Computed values

According to DFT (PBEsol), monoclinic sodium silicide (NaSi) in #15 ((001) biaxial strain, ε = +0.8%) has a lattice constant a of 11.98 Å, a lattice constant b of 6.436 Å, a lattice constant c of 10.90 Å, a density of 1.826 g/cm³, a mean distance to the nearest neighbour of 2.656 Å and a shortest distance from Si to its first shell of neighbours of 2.389 Å. Measurements on NaSi (C2/c) find a = 12.17, b = 6.55, c = 11.15 Å (powder XRD, on the paper's own axes).
According to DFT (PBEsol), tetragonal LiCu4PAs2 in #123 (at a pressure of 16 GPa) has a lattice constant a of 3.305 Å, a lattice constant c of 11.11 Å, a density of 6.046 g/cm³, a mean distance to the nearest neighbour of 2.274 Å, a shortest distance from As to its first shell of neighbours of 2.230 Å and a longest distance from As to its first shell of neighbours of 2.390 Å.
At the DFT (PBEsol) level, KYOS in Pmm2 shows a lattice constant a of 3.726 Å, a lattice constant b of 4.285 Å, a lattice constant c of 6.558 Å, a density of 2.792 g/cm³ and a mean distance to the nearest neighbour of 2.402 Å.
According to DFT (PBE), orthorhombic zirconium silicate (ZrSiO4) in #65 has a lattice constant a of 6.414 Å, a lattice constant b of 6.613 Å, a lattice constant c of 2.984 Å, a density of 4.810 g/cm³ and a mean distance to the nearest neighbour of 1.867 Å. In the lab, ZrSiO4 (phase not stated) shows a density of 4.5 g/cm³ (288 to 298 K).
According to r2SCAN meta-GGA, hexagonal thallium monoselenide (TlSe) in #194 ((0001) biaxial strain, ε = -0.5%) has a lattice constant a of 5.100 Å, a lattice constant c of 5.866 Å, a density of 7.122 g/cm³, a mean distance to the nearest neighbour of 2.933 Å, a shortest distance from Se to its first shell of neighbours of 2.933 Å and a longest distance from Se to its first shell of neighbours of 2.945 Å. Measurements on unstrained TlSe (tetragonal, I4/mcm) find a density of 8.15 g/cm³.
At the DFT (PBE) level, 4H-SiC in P63mc (-1.5% biaxial strain in the (0001) plane) shows a lattice constant a of 3.048 Å, a lattice constant c of 10.16 Å, a density of 3.260 g/cm³, a mean distance to the nearest neighbour of 1.873 Å, a shortest distance from C to its first shell of neighbours of 1.872 Å and a longest distance from C to its first shell of neighbours of 1.900 Å. Experiment gives unstrained SiC (4-layer polytype, P63mc) a density of 3.2 g/cm³ (ceramic, sintered, mixed 4H/6H, powder with 1.69 wt% O). Experiment gives unstrained SiC (4H, P63mc) a = 3.08 Å (may contain about 1 at% Al, X-ray diffraction).
At the r2SCAN meta-GGA level, rhombohedral Ti2Ru4PtAl3 in #160 (+1.5% [0001] uniaxial strain) shows a lattice constant a of 4.266 Å, a lattice constant c of 26.59 Å, a density of 9.226 g/cm³, a mean distance to the nearest neighbour of 2.592 Å, a shortest distance from Ru to its first shell of neighbours of 2.559 Å and a longest distance from Ru to its first shell of neighbours of 3.055 Å.
According to DFT (PBEsol), YInN2 in P4/mmm (+1% biaxial strain in the (001) plane) has a lattice constant a of 3.406 Å, a lattice constant c of 4.739 Å, a density of 6.999 g/cm³, a mean distance to the nearest neighbour of 2.370 Å, a shortest distance from N to its first shell of neighbours of 2.370 Å and a longest distance from N to its first shell of neighbours of 2.408 Å.
At the DFT (PBEsol) level, rhombohedral IrCo in #166 shows a lattice constant a of 2.632 Å, a lattice constant c of 12.41 Å, a density of 16.80 g/cm³ and a mean distance to the nearest neighbour of 2.566 Å.
According to r2SCAN+D3(BJ), trigonal selenium in #152 (remark: doubtful) has a lattice constant a of 4.317 Å. Experimentally, Se (P3121) has a = 4.364, c = 4.959 Å (gray, hexagonal).
According to DFT (PBEsol), Ba2LaAg3O6 in P4/mmm (+3% biaxial strain in the (110) plane) has a lattice constant a of 4.107 Å, a lattice constant c of 12.72 Å, a density of 6.460 g/cm³, a mean distance to the nearest neighbour of 2.232 Å, a shortest distance from Ba to its first shell of neighbours of 2.875 Å and a longest distance from Ba to its first shell of neighbours of 3.055 Å.
According to rev-vdW-DF2, orthorhombic AgTlTeO3 in #45 has a lattice constant a of 11.15 Å, a lattice constant b of 15.02 Å, a lattice constant c of 5.084 Å, a density of 7.612 g/cm³, a mean distance to the nearest neighbour of 2.086 Å and a shortest distance from Te to its first shell of neighbours of 1.906 Å. Experimentally, AgTlTeO3 (Iba2) has a = 10.745 Å (single crystal, single-crystal X-ray diffraction, on the paper's own axes).